W2Ge (tungsten germanide) in I4/mmm | DFT-r2SCAN | V/N 15.3 A^3/atom
Mn3CdN (manganese cadmium nitride) in Pm-3m, double counting: fixed, kelvin: 600 | r²SCAN+DMFT at 600 K with a fixed double counting | spectral weight on magnetic ions normalised to the total at the poorer edge of the DMFT energy gap, assigned 0 if there is no gap or a broad band sets it 0.00 %
C6N4Se2Cl2 in P4_2/m | G₀W₀@r²SCAN, before the exciton | one-shot GW bandgap before subtracting the exciton binding energy 1.91 eV
Pd3B2 (palladium boride) in C2/m | DFT-r2SCAN | ρ 10.12 g/cm^3 | energy relative to competing phases 138 meV atom⁻¹ | atomisation energy per atom 5.05 eV atom⁻¹ | total DOS at the Fermi energy 0.28 per eV per atom
Li6Ni2CuN3 in P-31m | r²SCAN+DMFT at 600 K with a fixed double counting, paramagnetic | charge gap of the paramagnetic DMFT solution 0.0 eV | largest equal-time local moment along one axis in DMFT 1.06 μB | largest screened local moment along one axis from paramagnetic DMFT 0.23 μB
CaOs2O6 in Pnma | DFT-r2SCAN | net spin moment 0.00 μB per atom
Fe4Co3Ni intermetallic in Im-3m, double counting: fixed, bands: pbesol, kelvin: 600 | PBEsol+DMFT at 600 K with a fixed double counting, paramagnetic | charge gap of the paramagnetic DMFT solution 0.0 eV | largest screened local moment along one axis from paramagnetic DMFT 2.42 μB | largest equal-time local moment along one axis in DMFT 2.69 μB
beta-MnSe | DFT-r2SCAN | computed energy band gap 2.20 eV; vs lab value: MnSe (F-43m): band gap 3.4 eV (film)
NiFe2O4 (nickel iron oxide) in Ima2 | r²SCAN+U | V/N 10.8 A^3/atom
LiBe4H21B4(1 0 0) slab in P-4 | DFT-r2SCAN | specific surface energy 0.31 J m-2
SbS2 in P2_1 | r²SCAN+rVV10 | V/N 24.1 A^3/atom
MnHf2TaN5 in C2/m | DFT-r2SCAN | V/N 11.0 A^3/atom
Tc2CrO2F7 in C2/c | DFT-HSE06 | computed energy band gap 2.29 eV
MoNSeO7 in P-1 | r²SCAN+rVV10 | ρ 3.54 g/cm^3 | energy relative to competing phases 33 meV atom⁻¹ | atomisation energy per atom 4.44 eV atom⁻¹
Chevrel phase Mo6InSe8 in R-3 | DFT-r2SCAN | V/N 21.7 A^3/atom
VO in C2/m | r²SCAN+U | shear modulus G 109 GPa | elastic modulus (E) 269 GPa
CoGaNbO6 (cobalt gallium niobium oxide) in Pna2_1 | r²SCAN+U | computed energy band gap 1.12 eV
HfMo2O5 (hafnium molybdenum oxide) in Pc | DFT-r2SCAN | V/N 11.5 A^3/atom
Co5Rh4Be3 intermetallic in P4/mmm | DFT-r2SCAN | shear modulus G 108 GPa | elastic modulus (E) 279 GPa
MnScThO5 (manganese scandium thorium oxide) in Pbam | r²SCAN+U | formation energy per atom -3.34 eV atom⁻¹
Ti3AlTbCa3O12 in Pc | B3LYP (remark: 4f moments left out) | net spin moment 0.00 μB per atom
Fe2Cr2O9 (iron chromium oxide) in C2/m | r²SCAN+U+rVV10 | maximum local magnetic moment 3.64 μB | saturation magnetic polarisation Js 0.00 T | E(lowest non-FM order) − E(FM) -188 meV per magnetic atom
Li2La2Ge3 (lithium lanthanum germanide) in Cmcm | DFT-r2SCAN | net spin moment 0.00 μB per atom
MgVBe2 intermetallic in P2_1/m | DFT-r2SCAN | maximum local magnetic moment 1.12 μB | saturation magnetic polarisation Js 0.01 T | magnitude of the spin polarisation P at the Fermi energy 22 %